ordered Ba0.5Sr0.5HfTe3 (space group Pmn21, orthorhombic) was studied in r2SCAN+rVV10, where its cell volume per atom equals 32.4 Å³/atom. VMoO3 (space group R3c) was studied in r2SCAN+U, where its cell volume per atom equals 11.1 Å³/atom. EuLiH3 (space group Pm-3m, cubic) was studied in hybrid DFT (HSE06), where its cell volume per atom equals 10.6 Å³/atom. In the lab, it shows a volume of 10.87 Å³/atom (diffraction). NiLa4BaSe4 (space group R-3m, rhombohedral) was studied in r2SCAN+rVV10, where its cell volume per atom equals 29.2 Å³/atom. Within r2SCAN+rVV10, VKF3 (space group C2221, orthorhombic) is found to have a cell volume per atom of 14.1 Å³/atom. Experimentally, VKF3 (Pm-3m) has a volume of 14.10 Å³/atom (diffraction). Ni8Co9Y2 (space group R-3m, rhombohedral) was studied in DFT (r2SCAN), where its cell volume per atom equals 12.4 Å³/atom. NaNH2 (space group I-4, tetragonal) was studied in DFT (r2SCAN), where its cell volume per atom equals 12.2 Å³/atom. As measured, NaNH2 (Fddd) has a volume of 11.79 Å³/atom (diffraction). Within r2SCAN+rVV10, RbAg2VSe4 (space group I-42m) is found to have a cell volume per atom of 26.6 Å³/atom.